## Al in Fm-3m, at 6 GPa
SevenNet-l3i5 (machine-learned potential) results
volume per atom: 15.4 Å³/atom
experimental value: Al (Fm-3m) at ambient pressure: volume = 16.60 Å³/atom (diffraction)

## Zr5Sn3Se in P63/mcm, (0001) in-plane biaxial strain of -0.8%
PET-OMAD-S (machine-learned potential) results
volume per atom: 20.7 Å³/atom

## α-Si3N4 in P31c
PBE results
ΔHf: -1.01 eV atom⁻¹
experimental value: formation enthalpy = -850.9 kJ/mol, or -1.26 eV/atom (α)

## SbB3O6 in C2
PBEsol results
bulk modulus B0: 51 GPa

## NbW2Mo3 in C2/m, (001) in-plane biaxial strain of +0.8%
LDA results
density of states within about 0.2 eV of the Fermi energy: 0.488 states/eV per atom
total energy per atom referenced to zero strain: 2.744 meV/atom
mean in-plane normal stress in the tension-positive convention: 4.000 GPa

## SiGe in P63mc, (11-20) in-plane biaxial strain of -1.5%
HSE06 results
calculated minimum vertical band gap: 0.877 eV

## NaCl-type indium phosphide
LDA results
volume per atom: 20.0 Å³/atom
experimental value: InP (F-43m): volume = 25.03 Å³/atom (diffraction)

## RuNi in R-3m, (0001) in-plane biaxial strain of -1.6%
PW91 results
density of states within about 0.2 eV of the Fermi energy: 1.386 states/eV per atom
Fermi-surface average of vF: 3.506 10⁵ m/s
total energy per atom referenced to zero strain: 12.59 meV/atom
mean in-plane normal stress in the tension-positive convention: -10.23 GPa

## Si5Ge3Sn2 in R3m
GFN1-xTB (tight binding) results
VRH shear modulus G: 31.07 GPa
VRH Young's modulus: 81.48 GPa
elastic stiffness coefficient c11: 116.3 GPa
elastic stiffness coefficient c12: 50.38 GPa
elastic stiffness coefficient c13: 44.48 GPa
elastic stiffness coefficient c33: 136.5 GPa

## Zr2Au2In in P4/mbm
PBE results
volume per atom: 20.9 Å³/atom

## ferruccite (sodium fluoroborate)
PBEsol results
volume per atom: 12.0 Å³/atom
experimental value: volume = 12.11 Å³/atom (diffraction)

## Cd2SeTe in P-4m2
PBE results
calculated electronic band gap: 0.37 eV

## Eu2CoAg in P4/mmm
PET-OMat-S (machine-learned potential) results
bulk modulus B0: 40 GPa

## CaSe in Fm-3m
LDA results
calculated density: 4.047 g/cm3
mean nearest-neighbour (NN) spacing: 2.901 angstrom
lattice parameter a: 5.803 angstrom
⟨d⟩ from the Se site to its 6 NNs: 2.901 angstrom
experimental value: density = 3.8 g/cm³ (cubic, 298 K), a = 5.92 Å (cF8)

## θ-dinickel silicide
r2SCAN results
volume per atom: 10.7 Å³/atom
experimental value: volume = 10.22 Å³/atom (diffraction)

## Nb4AlTe8 in F-43m, biaxially strained by +3% in the (111) plane, cell otherwise fixed
PET-OMAD-S (machine-learned potential) results
total energy per atom referenced to zero strain: 18.22 meV/atom
mean in-plane normal stress in the tension-positive convention: 3.503 GPa